First-principles data

| formula | space group | theory | result | lab value |
|---|---|---|---|---|
| Y2AuAg3 | P4mm | HSE | formation enthalpy -0.50 eV/atom | - |
| UHg2 | P6/mmm | r²SCAN | average volume per atom 23.1 A^3/atom | volume 23.00 Å³/atom (diffraction) |